[PET-MAD-S 1.6 (machine-learned potential)] ScN in F-43m, on the lattice of InN: G_Hill = 47.98 GPa, isotropic Young's modulus in the Voigt–Reuss–Hill (VRH) scheme = 124.2 GPa, C11 = 137.8 GPa, C12 = 82.16 GPa, C44 = 69.11 GPa, Hill-averaged Poisson ratio = 0.294
[SevenNet-0 (machine-learned potential)] ordered AlP0.5As0.25Sb0.25 in P-42m, no. 111: G_Hill = 31.22 GPa, isotropic Young's modulus in the Voigt–Reuss–Hill (VRH) scheme = 82.23 GPa, C11 = 103.1 GPa, C12 = 58.94 GPa, C13 = 60.24 GPa, C33 = 108.5 GPa
[rVV10] ZnCl2 (zinc chloride) in R-3m, no. 166: G_Hill = 12.19 GPa, isotropic Young's modulus in the Voigt–Reuss–Hill (VRH) scheme = 32.00 GPa, C11 = 73.70 GPa, C12 = 32.76 GPa, C13 = 11.23 GPa
[SevenNet-0 (machine-learned potential)] cubic lithium bismuthide: G_Hill = 8.09 GPa, isotropic Young's modulus in the Voigt–Reuss–Hill (VRH) scheme = 22.23 GPa, C11 = 33.42 GPa, C12 = 27.33 GPa, C44 = 15.20 GPa, Hill-averaged Poisson ratio = 0.374
[PET-MAD-S 1.6 (machine-learned potential)] C1 N3 Ti4 in Pm-3m, no. 221, P = 7.5 GPa: G_Hill = 175.0 GPa, isotropic Young's modulus in the Voigt–Reuss–Hill (VRH) scheme = 432.4 GPa, C11 = 610.7 GPa, C12 = 102.5 GPa, C44 = 135.9 GPa, Hill-averaged Poisson ratio = 0.235
[r2SCAN meta-GGA] SnSi5 in P3m1: G_Hill = 56.83 GPa, isotropic Young's modulus in the Voigt–Reuss–Hill (VRH) scheme = 138.7 GPa, C11 = 164.2 GPa, C12 = 44.63 GPa, C13 = 36.36 GPa
[WC] 2H-gallium antimonide: G_Hill = 29.47 GPa, isotropic Young's modulus in the Voigt–Reuss–Hill (VRH) scheme = 73.97 GPa, C11 = 93.89 GPa, C12 = 32.65 GPa, C13 = 23.23 GPa, C33 = 107.0 GPa; vs experiment: GaSb (F-43m): shear modulus 34.2 GPa (isotropic average of measured elastic constants); GaSb (sphalerite, F-43m): Young's modulus 76 GPa
[MACE-MPA-0 (machine-learned potential)] ordered GaP0.5As0.25Sb0.25 in Cm, no. 8: G_Hill = 32.43 GPa, isotropic Young's modulus in the Voigt–Reuss–Hill (VRH) scheme = 83.04 GPa
[PET-OMAD-S (machine-learned potential)] AuCu3-type YIn3 in Pm-3m: G_Hill = 29.70 GPa, isotropic Young's modulus in the Voigt–Reuss–Hill (VRH) scheme = 76.44 GPa, C11 = 92.59 GPa, C12 = 43.46 GPa, C44 = 33.71 GPa, Hill-averaged Poisson ratio = 0.287
[Stillinger-Weber (force field)] lonsdaleite silicon: G_Hill = 47.96 GPa, isotropic Young's modulus in the Voigt–Reuss–Hill (VRH) scheme = 124.3 GPa, C11 = 168.6 GPa, C12 = 71.89 GPa, C13 = 63.82 GPa, C33 = 176.7 GPa; vs experiment: Si (Fd-3m): shear modulus 67 GPa (polycrystal, 298 K), Young's modulus 165 GPa
[SevenNet-0+D3(BJ) (machine-learned potential)] spinel cadmium aluminate: G_Hill = 54.62 GPa, isotropic Young's modulus in the Voigt–Reuss–Hill (VRH) scheme = 149.1 GPa, C11 = 217.2 GPa, C12 = 166.2 GPa, C44 = 90.44 GPa, Hill-averaged Poisson ratio = 0.364
[PET-MAD-S 1.6 (machine-learned potential)] Ge1 Ti1 in P63/mmc, no. 194: G_Hill = 31.38 GPa, isotropic Young's modulus in the Voigt–Reuss–Hill (VRH) scheme = 82.92 GPa, Hill-averaged Poisson ratio = 0.321
[Tersoff (force field)] ordered Si0.5Ge0.5 in Imm2, no. 44: G_Hill = 56.09 GPa, isotropic Young's modulus in the Voigt–Reuss–Hill (VRH) scheme = 138.3 GPa, Hill-averaged Poisson ratio = 0.233, HV (empirical estimate) = 8.470 GPa, longitudinal acoustic velocity (polycrystalline average) = 6.400 km/s, aggregate shear-wave velocity VS = 3.778 km/s
[MACE-MPA-0 (machine-learned potential)] ScInN2 in P3m1: G_Hill = 44.62 GPa, isotropic Young's modulus in the Voigt–Reuss–Hill (VRH) scheme = 118.0 GPa, C11 = 187.0 GPa, C12 = 96.30 GPa, C13 = 73.37 GPa, C33 = 146.8 GPa
[MACE-MPA-0 (machine-learned potential)] Ge1 Ir3 Ru1 Si3 in R3, no. 146: G_Hill = 101.8 GPa, isotropic Young's modulus in the Voigt–Reuss–Hill (VRH) scheme = 274.0 GPa, C11 = 453.1 GPa, C12 = 228.3 GPa, C13 = 219.7 GPa, C33 = 430.5 GPa
[MACE-MPA-0 (machine-learned potential)] ZrW2TiSi4 in Pm (remark: doubtful: it relaxed to a cell whose proportions differ from the given one's by over 8%): G_Hill = 62.33 GPa, isotropic Young's modulus in the Voigt–Reuss–Hill (VRH) scheme = 165.6 GPa
[SevenNet-0 (machine-learned potential)] Sc2InGaO6 in P-6m2: G_Hill = 60.85 GPa, isotropic Young's modulus in the Voigt–Reuss–Hill (VRH) scheme = 162.4 GPa, C11 = 252.6 GPa, C12 = 152.2 GPa, C13 = 113.8 GPa, C33 = 217.2 GPa
[SevenNet-l3i5 (machine-learned potential)] Mo3 Nb1 O8 in C222, no. 21: G_Hill = 32.08 GPa, isotropic Young's modulus in the Voigt–Reuss–Hill (VRH) scheme = 89.39 GPa, Hill-averaged Poisson ratio = 0.393, longitudinal acoustic velocity (polycrystalline average) = 6.011 km/s, aggregate shear-wave velocity VS = 2.521 km/s, ΘD (elastic) = 352.7 K
[MACE-MPA-0+D3(BJ) (machine-learned potential)] cubic HfO2 in Fm-3m: G_Hill = 117.4 GPa, isotropic Young's modulus in the Voigt–Reuss–Hill (VRH) scheme = 306.1 GPa, ΔE (vs. Pca21 phase) = 40.73 meV atom⁻¹, Hill-averaged Poisson ratio = 0.303, longitudinal acoustic velocity (polycrystalline average) = 6.185 km/s, aggregate shear-wave velocity VS = 3.287 km/s; vs experiment: HfO2 (P21/c): shear modulus 109.2 GPa (powder, sonic resonance at room temperature); HfO2 (phase not stated): Young's modulus 220 GPa, Poisson's ratio 0.25 (bulk value)
[r²SCAN+rVV10] PbS (lead sulfide) in P63/mmc, no. 194, starting model isostructural with NiAs: G_Hill = 27.63 GPa, isotropic Young's modulus in the Voigt–Reuss–Hill (VRH) scheme = 71.67 GPa, relative energy (rocksalt phase = 0) = 68.31 meV atom⁻¹, Hill-averaged Poisson ratio = 0.297, longitudinal acoustic velocity (polycrystalline average) = 3.579 km/s, aggregate shear-wave velocity VS = 1.923 km/s; vs experiment: PbS (Fm-3m): Young's modulus 70.2 GPa (300 K, from measured sound speeds, ultrasonic pulse-echo), longitudinal speed of sound 3450 m/s, or 3.45 km/s (300 K, ultrasonic pulse-echo), transverse speed of sound 2.05 km/s (from the shear modulus and density); PbS (cubic, Fm-3m): Poisson's ratio 0.27 (polycrystal, 293 K); PbS (galena, Fm-3m): shear modulus 32.6 GPa (293 K)
[GFN1-xTB (tight binding)] SiSn in F-43m: G_Hill = 24.47 GPa, isotropic Young's modulus in the Voigt–Reuss–Hill (VRH) scheme = 65.09 GPa, ΔE (vs. P3m1 phase) = 84.82 meV atom⁻¹, Hill-averaged Poisson ratio = 0.330, HV (empirical estimate) = 3.695 GPa, longitudinal acoustic velocity (polycrystalline average) = 4.660 km/s
[PET-OMat-S (machine-learned potential)] C1 Cr1 N1 Ti1 in R3m, no. 160: G_Hill = 103.5 GPa, isotropic Young's modulus in the Voigt–Reuss–Hill (VRH) scheme = 268.1 GPa, C11 = 375.9 GPa, C12 = 148.8 GPa, C13 = 125.5 GPa, C33 = 405.7 GPa
[PET-OMAD-S (machine-learned potential)] N3 Sc2 Y1 in Immm, no. 71: G_Hill = 141.0 GPa, isotropic Young's modulus in the Voigt–Reuss–Hill (VRH) scheme = 338.3 GPa
[GFN1-xTB (tight binding)] wurtzite indium phosphide: G_Hill = 25.75 GPa, isotropic Young's modulus in the Voigt–Reuss–Hill (VRH) scheme = 68.56 GPa, ΔE (vs. R-3m phase) = -51.25 meV atom⁻¹; vs experiment: InP (F-43m): Young's modulus 86 GPa; InP (zincblende, F-43m): shear modulus 36.5 GPa (isotropic polycrystal average)